Computed values

HoRhZn [Pnma, No. 62] | DFT-r2SCAN | volume 18.3 Å³ per atom
Ni₃RhGe₂ [Pmc2₁, No. 26] | DFT-r2SCAN | volume 12.3 Å³ per atom
Pt₂Te₃ [R3̄m, No. 166] | DFT-r2SCAN | volume 24.8 Å³ per atom [experimental value: volume = 23.54 Å³/atom (diffraction)]
GeSi₂₃O₄₈ [Cmmm, No. 65], ISPIN = 1 | DFT-r2SCAN | volume 7.9 Å³ per atom
CsZnScS₃ [Cmcm, No. 63] | r²SCAN+rVV10 | volume 24.6 Å³ per atom
LaTiN₂ [Pmmn, No. 59] | DFT-r2SCAN | volume 14.0 Å³ per atom
IrSi₃P₃ [P1, No. 1] | r²SCAN+rVV10 | volume 16.6 Å³ per atom
NaScHfO4 [Pmc21] | DFT-r2SCAN | volume 12.1 Å³ per atom
FeNiSb₄ [P2/m, No. 10] | DFT-r2SCAN | volume 20.8 Å³ per atom
pyrochlore Y₂Ir₂O₇ | DFT-PBEsol | volume 11.7 Å³ per atom
Sc₃TaRu₄ [I4/mmm, No. 139] | DFT-r2SCAN | volume 16.1 Å³ per atom
Sr₂₀Au₇SbO₃₂ [I4̄2m, No. 121] | r²SCANh | volume 15.1 Å³ per atom